Computed values

r2SCAN+rVV10 gives Sb3AsS6 (Pmn21) a mean atomic volume of 24 Å^3/atom.
r2SCAN+rVV10 gives AgInS2 (P-4m2) a mean atomic volume of 24 Å^3/atom. When AgInS2 (R-3m) is measured, the volume is 19.76 Å³/atom (diffraction).
DFT-r2SCAN predicts that Rb2C2O4 (Pbam, orthorhombic) has a mean atomic volume of 16 Å^3/atom. As measured, it has a volume of 16.09 Å³/atom (diffraction).
DFT-r2SCAN predicts that Ir2NbAl intermetallic (P4/mmm, tetragonal) has a mean atomic volume of 15 Å^3/atom.
DFT-r2SCAN gives gamma-TiCu (P4/nmm, tetragonal) a mean atomic volume of 14 Å^3/atom. In experiments on it, the volume is 14.22 Å³/atom (diffraction).
DFT-r2SCAN predicts that yttrium silicide (Y4Si3) (I-43d, cubic) has a mean atomic volume of 24 Å^3/atom.
r2SCAN+rVV10 gives yttrium germanide (Y2Ge) (P-62m, hexagonal) a mean atomic volume of 26 Å^3/atom.
DFT-r2SCAN gives yttrium iridium germanide (Y2IrGe) (Amm2, orthorhombic) a mean atomic volume of 22 Å^3/atom.
DFT-r2SCAN gives Mn2Ni intermetallic (Pnma, orthorhombic) a mean atomic volume of 13 Å^3/atom.
DFT-r2SCAN gives Mn3Fe20B6 (Fm-3m) a mean atomic volume of 11 Å^3/atom.
DFT-r2SCAN predicts that Ca6N3I2Br (P-3m1, trigonal) has a mean atomic volume of 22 Å^3/atom.
DFT-r2SCAN predicts that tantalum niobium boride (Ta2NbB2) (P4/mbm, tetragonal) has a mean atomic volume of 13 Å^3/atom.